First-principles data

At the PET-OMAD-S+D3(BJ) (machine-learned potential) level, In2Al2SbPAs2 (space group P1) (P1 order with 56% unlike pairs) shows an E_form of -0.18 eV/atom.

At the HSE06@PBE level, BaCaZr2O6 (space group P4/mmm) (at 10 GPa) shows a theoretical smallest valence-to-conduction band gap at the same k-point of 5.510 eV.

According to GGA-PBE, W2CO (space group P-6m2) has an atomic volume of 11.0 Å^3/atom.

According to r2SCANh, Pb2Zn2Se2TeS (space group P3m1) has a theoretical smallest valence-to-conduction band gap at the same k-point of 1.951 eV.

According to GGA-PBEsol, CuAu-ordered Ga2AsSb has a min. optical phonon freq. at Γ (imag. as negative) of 58.58 1/cm.

At the optB88-vdW level, AlN (space group P-6m2) (remark: without LO-TO splitting) shows a highest-frequency Γ mode without LO–TO splitting of 850 1/cm. When AlN (F-43m) is measured, the highest zone-centre phonon is 646 cm⁻¹ (film, infrared spectroscopic ellipsometry).

According to GGA-PBEsol, Cu4ICl3 (space group P-43m) (ε_biax = -3% in the (111) plane) has a theoretical VBM–CBM gap of 0.52 eV.

At the MACE-MPA-0 (machine-learned potential) level, BaCaHg2O4 (space group P4/mmm) (remark: without LO-TO splitting) shows a highest-frequency Γ mode without LO–TO splitting of 475 1/cm.

According to GGA-PBEsol, V2YDyO8 (space group I-4) (using the YInV2O8 cell parameters) has a largest on-site spin moment of 4.857 μB.

According to r²SCAN, Zr2TiY (space group P3m1) (remark: doubtful: it includes the strain energy of another functional's geometry) has an E_form of 0.15 eV/atom.

At the GFN1-xTB (tight binding) level, SiGe (space group P3m1) (shear strain of +1.5% between the [1-100] and [0001] directions) (remark: doubtful) shows a conduction-band effective mass of 0.32 m₀.

According to GGA-PBEsol, B2 RuSi has an average DOS within approximately ±0.2 eV of the Fermi level of 0.117 states/eV per atom.